Simulation summary

At the HISS level, CaIrO3 in P6322 (+1.5% biaxial strain in the (0001) plane, other dimensions held) shows a computed band gap of 0.00 eV. When unstrained CaIrO3 (post-perovskite, Cmcm) is measured, the band gap is 0.34 eV (resistivity).
At the hybrid DFT (HSE06) level, orthorhombic Cs₃O₂PS₂ in Imm2, orthorhombic shows a computed band gap of 4.23 eV.
At the DFT (r2SCAN) level, orthorhombic CoNi₄Pt₃ in Imm2, orthorhombic shows a computed band gap of 0.00 eV.
At the DFT (r2SCAN) level, rhombohedral C₃Ta₂TiV in R3m, rhombohedral shows a computed band gap of 0.00 eV.
At the HSE12s level, monoclinic Fe₇Ni in P2/m, monoclinic shows a computed band gap of 0.00 eV.
At the hybrid DFT (HSE06) level, tetragonal Cd₂GaLiS₄ in I4̄, tetragonal (+4.5% biaxial strain in the (001) plane, other dimensions held) shows a computed band gap of 2.63 eV.
At the hybrid DFT (HSE06) level, NaIF6 in R-3m shows a computed band gap of 4.99 eV.
At the OFR2 level, VCoGe in Pnma (+2% biaxial strain in the (100) plane) shows a computed band gap of 0.00 eV.
According to hybrid DFT (HSE06), tetragonal Fe₆Ga₂N in P4/mmm, tetragonal (+0.8% biaxial strain in the (001) plane) has a computed band gap of 0.00 eV.
According to evGW@r²SCAN, monoclinic LiMnNaS₂ in Cm, monoclinic has a computed band gap of 5.08 eV.
At the SCAN level, PbGe3Te4 in Pm-3m shows a computed band gap of 0.00 eV.
According to revPBE0, cubic CaH₆OsSr in F4̄3m, cubic has a computed band gap of 4.64 eV.
At the hybrid DFT (HSE06) level, CaAlF5 in Immm (on the lattice of CaCoF5) shows a computed band gap of 8.92 eV.
At the DFT (PBEsol) level, orthorhombic O₇Sr₃Ti₂ in Imm2, orthorhombic (on the lattice of Ca3Ti2O7) (remark: doubtful) shows a computed band gap of 1.90 eV. Measurements on unstrained O7Sr3Ti2 (layered perovskite, I4/mmm) find a band gap of 3.2 eV.
At the hybrid DFT (HSE06) level, trigonal Al₂GeLa₂Pb₃ in P3m1, trigonal (-0.8% uniaxial strain along [11-20]) shows a computed band gap of 0.00 eV.
At the DD-r²SCANH level, tetragonal Al₂SnTe in I4̄2d, tetragonal shows a computed band gap of 1.68 eV.